First-principles data

Compound & Space group & System & Theory & Remark & Highest Γ-point phonon frequency [1/cm] & measured \\
\hline
scrutinyite (lead dioxide) & - & +2.4% shear, axes [001] and [100] & DFT-r2SCAN & without LO-TO splitting & 624 & unstrained PbO2 (P42/mnm): highest zone-centre phonon = 653 cm⁻¹ (Raman) \\
orthorhombic ordered Mg$_{0.2}$Cd$_{0.8}$S$_{0.4}$Se$_{0.6}$ & Imm2, orthorhombic & (001) in-plane biaxial strain of -3% & DFT-r2SCAN & without LO-TO splitting & 350 & - \\
monoclinic La$_3$YO$_8$ & Cm, monoclinic & lattice fixed to that of YLu$_3$O$_8$ & DFT-r2SCAN & without LO-TO splitting & 1102 & - \\
BaNi2P2 & I4/mmm & +1.2% biaxial strain in the (001) plane & CHGNet 0.3.0 (machine-learned potential) & without LO-TO splitting & 259 & - \\